DFT results

compound; space group; system; functional; remark; result; lab value
rubidium silanide (RbSiH₃); R3m, rhombohedral; -; r²SCAN, static, by perturbation theory; -; "d_powder(ω = 0) 2.80 pm/V; maximum static nonlinear optical coefficient d over all directions for parallel polarisations 3.57 pm/V"; -
lithium tetrafluoronickelate(II) (Li₂NiF₄); Pbam, orthorhombic; -; derived from harmonic phonons (r²SCAN+U, with PBE+U's Born charges); -; CV/V (r2SCAN+U, harmonic, T = 298 K) 3.48 MJ/(m³·K); -
H₂La₂Se; P3̄m1, trigonal; -; r2SCAN; -; "crystal density 5.80 g/cc; energy above the lowest-energy combination of other phases -21 meV/atom; E_coh per atom 4.38 eV per atom; total DOS at the Fermi energy 0.19 per eV per atom"; -
BaBeO₄Si; P31c, trigonal; -; HSE06; -; computed band-gap energy 6.39 eV; -
radium silver oxide RaAgO₂; Cmcm, orthorhombic; -; r²SCAN+rVV10; -; formation enthalpy -1.51 eV per atom; -
niobium sulfide Nb₃S₄; P6₃/m, hexagonal; -; r²SCAN+rVV10; -; "crystal density 5.01 g/cc; energy above the lowest-energy combination of other phases -10 meV/atom; E_coh per atom 5.97 eV per atom; total DOS at the Fermi energy 0.46 per eV per atom"; -
AlSe₃Si; P3̄1m, trigonal; -; r²SCAN+D4; -; formation enthalpy -0.72 eV per atom; -
Cl₄I₂Rb₂Te; C2/m, monoclinic; -; r²SCAN+rVV10; -; "crystal density 3.80 g/cc; energy above the lowest-energy combination of other phases 39 meV/atom; E_coh per atom 2.66 eV per atom"; -
thallium mercury bromide Tl₃HgBr₅; P4/mmm, tetragonal; -; r2SCAN; -; electronic contribution to the dielectric constant 5.62; -
GaAsO4; I41md; -; HSE06; -; net magnetic moment μ 0.00 μ_B/atom; -
calcite-type indium borate; R3̄c, rhombohedral; -; r2SCAN; -; "rigidity modulus 77 GPa; modulus of elasticity 201 GPa"; -
Zr-Au-In compound ZrAuIn; F4̄3m, cubic; -; r2SCAN; without LO-TO splitting; highest optical phonon frequency at Γ 175 cm-1; -
Cu2SnS2; P-3m1; -; r2SCAN; -; formation enthalpy -0.23 eV per atom; -
Be₂GeO₄; P2₁/c, monoclinic; -; HSE06; -; computed band-gap energy 6.41 eV; -
IO₄Y; Pca2₁, orthorhombic; -; r2SCAN; -; average volume per atom 14.1 Å³/atom; -
KNO₃Os; Cc, monoclinic; -; r2SCAN; -; computed direct gap Eg^dir 2.90 eV; -
niobium iridium boride NbIr₂B₂; P3₁, trigonal; -; r2SCAN; -; net magnetic moment μ 0.00 μ_B/atom; -
L12 HfPt₃; Pm3̄m, cubic; -; r2SCAN; -; "crystal density 19.72 g/cc; E_coh per atom 7.00 eV per atom; total DOS at the Fermi energy 0.048 per eV per atom"; -
NaTl2Sn; Fm-3m; -; r2SCAN; -; average volume per atom 28.0 Å³/atom; -
3R-indium monoselenide; -; -; HSE06; -; computed band-gap energy 1.04 eV; band gap = 1.25 eV (γ, single crystal, 298 K, PL peak energy, exfoliated multilayer flake about 20 nm thick, photoluminescence)
hafnium technetium nickel antimonide Hf₃TcNi₂Sb₃; I4̄m2, tetragonal; -; r2SCAN; -; average volume per atom 19.6 Å³/atom; -
YbRhH3; Pm-3m; wavelength: 633, thickness: 10; r²SCAN, from the optical spectrum; -; intraband plasma frequency 4.23 eV; -
YRh3B2; P6/mmm; -; isotropic Eliashberg theory in PBEsol; -; isotropic Eliashberg Tc 2.7 K; -
K-Na compound KNa₂; P6₃/mmc, hexagonal; -; r2SCAN; -; net magnetic moment μ 0.00 μ_B/atom; -
barium palladium arsenide BaPd₂As₄; I4/mmm, tetragonal; -; anisotropic Eliashberg theory in PBEsol; -; anisotropic Eliashberg Tc 1.7 K; -
LiO₅PZr₃; P3m1, trigonal; -; HSE06; -; net magnetic moment μ 0.00 μ_B/atom; -
BrClHf₂; R3m, rhombohedral; temperature: 300; PBE; -; thermopower of the undoped material at room temperature agreed on by both scattering models 0 μV K⁻¹; -
sodium calcium antimonide NaCaSb; Pnma, orthorhombic; -; r²SCAN, of the electrons alone, at long wavelengths; -; "n_max − n_min 0.029; optical refractive index 2.893"; -
cesium dithionate (Cs₂S₂O₆); P6₃mc, hexagonal; -; r²SCAN+rVV10; -; average volume per atom 19.2 Å³/atom; volume = 20.19 Å³/atom (diffraction)
lanthanum ruthenium boride LaRu₂B₂; Fddd, orthorhombic; -; r2SCAN; -; "ω_max(Γ) without LO-TO splitting 728 cm-1; lowest optical phonon frequency 80 cm-1; frequency of La vibrating in phase with its periodic images 102 cm-1"; -
potassium iron selenide KFeSe₂; C2/c, monoclinic; -; r²SCAN+rVV10; -; electron effective mass m* 4.46 m_e; -
potassium lithium arsenide K₂LiAs; Cmcm, orthorhombic; -; r²SCAN+rVV10; -; "crystal density 2.23 g/cc; energy above the lowest-energy combination of other phases -2 meV/atom; E_coh per atom 2.22 eV per atom"; -